When AlB<sub>3</sub>P<sub>2</sub>Sb<sub>2</sub> in Cmm2 (at 3 GPa) is calculated with DFT-PBEsol (remark: without LO-TO splitting), the highest optical phonon frequency at Γ is 638 cm-1. We ran Hartree-Fock+SOC on LiRhF<sub>4</sub> in Cmmm (+2.4% uniaxial strain along [010], other dimensions held) (remark: without LO-TO splitting) and found that its highest optical phonon frequency at Γ is 606 cm-1. When MgPb<sub>2</sub>Se<sub>3</sub> in P-3m1 (+2.4% biaxial strain in the (0001) plane) is calculated with DFT-PBEsol (remark: without LO-TO splitting), the highest optical phonon frequency at Γ is 215 cm-1. We ran DFT-PBEsol on Ag<sub>2</sub>ZnIn in Cmmm (remark: without LO-TO splitting) and found that its highest optical phonon frequency at Γ is 177 cm-1. We ran PET-MAD-S 1.6 (machine-learned potential) on SrScPt<sub>2</sub>Ga<sub>2</sub> in P-3m1 (remark: without LO-TO splitting) and found that its highest optical phonon frequency at Γ is 224 cm-1. When SnS in Fm-3m (on the lattice of ZnS) is calculated with optB88-vdW (remark: without LO-TO splitting), the highest optical phonon frequency at Γ is 243 cm-1. When RbPtO<sub>6</sub>Cl in P312 (+0.5% uniaxial strain along [0001]) is calculated with DFT-r2SCAN (remark: without LO-TO splitting), the highest optical phonon frequency at Γ is 749 cm-1. We ran DFT-PBEsol on Pt<sub>4</sub>AgTiCu<sub>4</sub> in Pmmm (at 10 GPa) (remark: without LO-TO splitting) and found that its highest optical phonon frequency at Γ is 290 cm-1. When Pt2AgAu in P2/m is calculated with DFT-HSE06 (remark: without LO-TO splitting), the highest optical phonon frequency at Γ is 198 cm-1. When NbPt<sub>2</sub> in Immm (+1.6% biaxial strain in the (001) plane, other dimensions held) is calculated with PET-MAD-S 1.6 (machine-learned potential) (remark: without LO-TO splitting), the highest optical phonon frequency at Γ is 172 cm-1. When Si5C2Ge3 in R3m (at 2 GPa) is calculated with DFT-PBEsol (remark: without LO-TO splitting), the highest optical phonon frequency at Γ is 724 cm-1. We ran DFT-HSE06 on Fr<sub>2</sub>NaAlF<sub>6</sub> in Fm-3m (remark: without LO-TO splitting) and found that its highest optical phonon frequency at Γ is 516 cm-1. We ran DFT-r2SCAN on BaLa<sub>2</sub>SnO<sub>6</sub> in R3 (-3% uniaxial strain along [0001]) (remark: without LO-TO splitting) and found that its highest optical phonon frequency at Γ is 574 cm-1. Measurements on BN (P63/mmc) find a highest zone-centre phonon of 1366 cm⁻¹ (hexagonal, AA' stacking, Raman spectroscopy). We ran rev-vdW-DF2 on h-BN in P63/mmc (remark: without LO-TO splitting) and found that its highest optical phonon frequency at Γ is 1339 cm-1. When SrZrPd<sub>2</sub> in P4/mmm is calculated with PET-OMat-S (machine-learned potential) (remark: without LO-TO splitting), the highest optical phonon frequency at Γ is 158 cm-1. We ran DFT-PBEsol on ScCd2BiO6 in R3 (remark: without LO-TO splitting) and found that its highest optical phonon frequency at Γ is 632 cm-1. We ran DFT (LDA) on ScRhIr<sub>2</sub> in P4/mmm (remark: without LO-TO splitting) and found that its highest optical phonon frequency at Γ is 265 cm-1. We ran HISS on Ta4Pd in Fmmm (remark: without LO-TO splitting) and found that its highest optical phonon frequency at Γ is 186 cm-1. We ran DFT-r2SCAN on Ga<sub>2</sub>Al<sub>3</sub>Se<sub>8</sub> in C2/m (remark: without LO-TO splitting) and found that its highest optical phonon frequency at Γ is 331 cm-1. We ran r2SCAN+D3(BJ) on SrAl<sub>2</sub>O<sub>4</sub> in Pnma (on the lattice of CaAl2O4) (remark: without LO-TO splitting) and found that its highest optical phonon frequency at Γ is 831 cm-1. We ran PET-OMAD-S (machine-learned potential) on ZrGe in Cmcm (on the lattice of ZrSi) (remark: without LO-TO splitting) and found that its highest optical phonon frequency at Γ is 280 cm-1. We ran DFT-r2SCAN on Ba<sub>4</sub>SeTe<sub>3</sub> in Cmmm (+0.8% biaxial strain in the (001) plane) (remark: without LO-TO splitting) and found that its highest optical phonon frequency at Γ is 120 cm-1. We ran DFT-PBEsol on In<sub>4</sub>AlAsBi<sub>4</sub> in R3m (remark: without LO-TO splitting) and found that its highest optical phonon frequency at Γ is 262 cm-1. When Mo<sub>5</sub>W in C2/m is calculated with DFT-PBEsol (remark: without LO-TO splitting), the highest optical phonon frequency at Γ is 269 cm-1. We ran DFT-HSE06 on BaCu<sub>2</sub>SiSe<sub>2</sub>Te<sub>2</sub> in C2 (remark: without LO-TO splitting) and found that its highest optical phonon frequency at Γ is 413 cm-1. When LaAu2Cd2 in I4/mmm is calculated with PET-OMat-S (machine-learned potential) (remark: without LO-TO splitting), the highest optical phonon frequency at Γ is 134 cm-1. When Ca<sub>2</sub>AgZn in P4/mmm is calculated with PET-OMat-S (machine-learned potential) (remark: without LO-TO splitting), the highest optical phonon frequency at Γ is 181 cm-1. We ran DFT-r2SCAN on CuMgBi in C2/m (remark: without LO-TO splitting) and found that its highest optical phonon frequency at Γ is 251 cm-1. We ran DFT (LDA) on ZnHg<sub>3</sub>Te<sub>4</sub> in Amm2 (remark: without LO-TO splitting) and found that its highest optical phonon frequency at Γ is 170 cm-1. We ran DFT-PBEsol on Hf<sub>4</sub>PtZn in Cmmm (remark: without LO-TO splitting) and found that its highest optical phonon frequency at Γ is 177 cm-1. We ran DFT-PBEsol on Sr<sub>2</sub>CrNbO<sub>6</sub> in C2/m (at 4 GPa) (remark: not the ground state; without LO-TO splitting) and found that its highest optical phonon frequency at Γ is 825 cm-1. We ran rVV10 on NbTiSSe3 in P3m1 (remark: without LO-TO splitting) and found that its highest optical phonon frequency at Γ is 337 cm-1.